Simulation summary

Calculations on neutral Ga on the Te site (site 2 of 3) in ordered Ga2Se1.5Te1.5 (space group Cm) (30-site supercell) with DFT-LDA yield a calculated maximum bandgap in the neighbourhood of the Fermi energy of 0.425 eV and a calculated energy gap between occupied and unoccupied states of 0.000 eV.
Calculations on BaPb4Te4S (space group Immm) with r2SCAN meta-GGA yield a ΔHf of -0.84 eV atom⁻¹.
With HISS, we obtain for the (110) surface of LiTl (space group Pm-3m) (16.9 Å film) a calculated band gap of 0.00 eV.
With HSE06 hybrid DFT, we obtain for calcium silver rhodium hydride (CaAgRhH6) (space group F-43m) a calculated maximum bandgap in the neighbourhood of the Fermi energy of 3.348 eV and a calculated energy gap between occupied and unoccupied states of 3.348 eV.
With DFT (PBEsol), we obtain for a (10-10)-oriented slab of YAgSn intermetallic (about 8 Å thick, with gold in place of the outermost silver) an average nearest-neighbor distance ⟨dNN⟩ of 2.852 Å, a distance between the outermost atomic planes of 6.835 Å and a separation between a replacement atom and the closest atom in the rest of the thin film of 2.753 Å.
With DFT (PBEsol), we obtain for BeAg2SnTe3S (space group P1) a volume of 26.9 Å^3/atom.
With PBEsol0, we obtain for barium lanthanum ruthenium oxide (Ba2LaRuO6) (space group P-1) (remark: not the ground state) a calculated maximum bandgap in the neighbourhood of the Fermi energy of 2.857 eV, a calculated energy gap between occupied and unoccupied states of 2.857 eV and a largest atomic spin magnetic moment of 1.890 μ_B. As measured, Ba2LaRuO6 (P-1) has an ordered moment of 1.96 μB (powder, for Ru, neutron diffraction).
With r2SCAN meta-GGA, we obtain for a 2D sheet of ScBi2SbSe6 (remark: doubtful) an IP of 5.93 eV.
Calculations on the (100) facet of YPd2Ga intermetallic (space group Pnma) (10.9 Å thick film) with DFT (PBEsol) yield a surface energy per unit area of 1.68 J/m2.
Calculations on Sc substituting for La in orthorhombic lanthanum titanium trioxide (on 1 of 8 sublattice sites) with r2SCAN meta-GGA yield a density of electronic states g(E) within roughly 0.4 eV on either side of the Fermi level of 0.526 states/eV per atom.
With B3LYP, we obtain for a neutral vacant O site (next to 2 Ge and 1 Si) in ordered Ge0.5Si0.5O2 (space group P-421m) (24-site supercell) a calculated maximum bandgap in the neighbourhood of the Fermi energy of 4.637 eV and a calculated energy gap between occupied and unoccupied states of 4.637 eV.
With r²SCAN+SOC, we obtain for P substituting for N in θ-tantalum(III) nitride (on 1 of 18 sublattice sites) (remark: doubtful: it includes the strain energy of another functional's geometry) a substitutional energy of 3.12 eV.
Calculations on As substituting for Cu in lanthanum copper oxide (LaCuO3) (space group R-3c) (12.5% As-doped) with HSE06 hybrid DFT yield a density of electronic states g(E) within roughly 0.4 eV on either side of the Fermi level of 0.061 states/eV per atom.
Calculations on lithium cadmium gallium telluride (LiCd2GaTe4) (space group I-42m) with HSE06 hybrid DFT yield an effective mass of electrons of 0.15 m₀.
Calculations on CsAuTe2Se (110) (space group C2/c) (11.6 Å thick film) with DFT (PBEsol) yield a surface energy per unit area of 0.20 J/m2.
With SCAN+rVV10, we obtain for the (110) surface of LiAlO2 (space group I41/amd) (6.9 Å film) a CBM depth below vacuum of 1.85 eV.
Calculations on Cu2HfSe2Te (110) (space group C2/m) (11.5 Å thick film) with optB88-vdW yield an IP of 5.49 eV.
Calculations on the (010) facet of V11Cr intermetallic (space group Cmmm) (6.3 Å thick film) with DFT (PBEsol) yield a work function Φ of 4.92 eV.
With SevenNet-0+D3(BJ) (machine-learned potential), we obtain for ZrOTe (space group P4/nmm) a volume of 19.2 Å^3/atom.
With HSE06 hybrid DFT, we obtain for a neutral As-on-Sb antisite (site 2 of 2) in Al4As3Sb (space group P3m1) (64-atom cell) a calculated maximum bandgap in the neighbourhood of the Fermi energy of 1.214 eV and a calculated energy gap between occupied and unoccupied states of 1.214 eV.
Calculations on vanadium substituting for Si in zinc orthosilicate phase II (on 1 of 4 sublattice sites) with DD-r²SCANH (remark: doubtful) yield a calculated maximum bandgap in the neighbourhood of the Fermi energy of 4.690 eV. As measured, undoped Zn2SiO4 (willemite, R-3) has a band gap of 5.4 eV.
Calculations on scandium chromium carbide (Sc2CrC2) (space group C2/m) with DFT (PBEsol) yield a θD from elastic constants of 621.8 K.
With r2SCAN meta-GGA, we obtain for the (0001) surface of MgGa2 (space group P63/mmc) (6.8 Å film) (remark: doubtful: the cells may differ in a second way, such as a distortion that only some of them made, so their differences needn't come from the stated change) a density of electronic states g(E) within roughly 0.2 eV on either side of the Fermi level of 0.353 states/eV per atom.
Calculations on Mn substituting for Ni in Pt2NiZn intermetallic (space group P4/mmm) (on 1 of 8 sublattice sites) with DFT (PBEsol) (remark: doubtful) yield a cell parameter a of 3.895 Å, a cell length c of 3.541 Å, an average of the 12 shortest interatomic distances from the doping site of 2.689 Å and a ΔV/V (per-atom volumes) of 0.717 %.